cubic perovskite silver tantalate (on the lattice of KTaO3) was studied in PET-MAD-S 1.6 (machine-learned potential) (remark: without LO-TO splitting), where its ω<sub>max</sub>(Γ) equals 501 cm⁻¹.
Within r²SCAN+rVV10, cubic STO (Pm-3m) (+2% uniaxial strain along [110]) is found to have a calculated energy band gap of 2.2 eV. In experiments on unstrained SrTiO3 (Pm-3m), the band gap is 3.2 eV (powder, photoelectrochemical photocurrent spectrum).
BaCaHf<sub>2</sub>O<sub>6</sub> (P4/mmm) was studied in DFT-PBEsol (remark: doubtful), where its hole effective mass (harmonic mean over directions) equals 1.204 m_0.
Ba<sub>2</sub>CaTi<sub>3</sub>O<sub>9</sub> (P4/mmm) (+0.5% biaxial strain in the (001) plane) was studied in SevenNet-0 (machine-learned potential), where its strain energy per atom equals 0.632 meV per atom and its mean in-plane stress σ<sub>∥</sub> (positive = tensile) equals 1.587 GPa.